Calculations on rhombohedral ordered In0.2Al0.8P0.6Sb0.4 (R3m, rhombohedral) with PBEsol yield a calculated smallest direct gap of 0.483 eV.
Calculations on the (110) surface of ZrNbMn2 (Fm-3m) (4.4 Å film) with HSE06 yield a work function of 4.00 eV.
Calculations on a film with its surfaces parallel to the (010) planes of AgInTiS3 (roughly 8 angstroms thick, using the ordered phase's crystallographic axes, outermost indium atoms replaced by thallium) with PBEsol yield a mean distance to the nearest neighbour of 2.473 Å, a height between the outermost atoms of 6.242 Å and a distance from a replaced site to the nearest atom of the rest of the film of 2.897 Å.
Calculations on CaIrNiP2 (I-4m2) with r2SCAN+rVV10+SOC yield a density of states within about 0.4 eV of the Fermi level of 0.576 states/eV per atom.
With r2SCAN+SOC, we obtain for rhombohedral RbSmSe2(11-20) (R-3m, rhombohedral) (4.3-Å-thick slab) a largest spin moment on one atom of 5.033 μB.
With vdW-DF2, we obtain for Li_{V} (12-fold site) in tetragonal V5Se4 (I4/m, tetragonal) (1 out of 15) a density of states within about 0.4 eV of the Fermi level of 0.775 states/eV per atom.
With LDA, we obtain for P_{Sb} in paraelectric SbSI (Pnma, orthorhombic) (1 out of 8) (remark: doubtful: it includes the strain energy of another functional's geometry) a substitution energy of 0.76 eV.
With optB88-vdW, we obtain for a 2D sheet of rhombohedral SbAt3 (R-3, rhombohedral) (1L nanosheet) an energy of formation of -0.35 eV/atom.
Calculations on Va_{F}× in orthorhombic TaO2F (Imma, orthorhombic) (32 atoms/cell) with r2SCAN yield a mean outward shift of the defect site's first shell of neighbours of 0.043 Å and a largest shift of a host atom of 0.311 Å.
Calculations on Va_{Hf}× in tetragonal HfPd2Si2 (I4/mmm, tetragonal) (25 atoms/cell) with MS1 yield a density of states within about 0.4 eV of the Fermi level of 0.509 states/eV per atom.
Calculations on tetragonal Pt3Pd2(110) (I4/mmm, tetragonal) (7.8-Å-thick slab) with HSE06 (remark: doubtful: it includes the strain energy of another functional's geometry) yield a surface energy of 1.77 J/m2.
With HSE06, we obtain for orthorhombic Zr5In3(110) (Fmmm, orthorhombic) (12.7-Å-thick slab) a calculated band gap of 0.00 eV.
Calculations on trigonal InAlBP3 (P3m1, trigonal) with PBEsol (remark: without LO-TO splitting) yield a top optical phonon of 705 cm-1.
With MACE-MPA-0 (machine-learned potential), we obtain for orthorhombic Be3HgTe2S2 (Cmm2, orthorhombic) a transverse speed of sound in a polycrystal of 2.341 km/s and an elastic Debye temperature of 280.0 K.
Calculations on rhombohedral Nb2V3Mo2 (R-3m, rhombohedral) with SevenNet-0 (machine-learned potential) yield a lowest optical phonon at the zone centre (negative if imaginary) of 82.45 cm⁻¹.
Calculations on tetragonal SrTiN2(100) (P4/nmm, tetragonal) (13.5-Å-thick slab) with HSE06 yield a calculated smallest direct gap of 2.408 eV. When bulk SrTiN2 (P4/nmm) is measured, the band gap is 1.63 eV (polycrystal, optical absorption edge).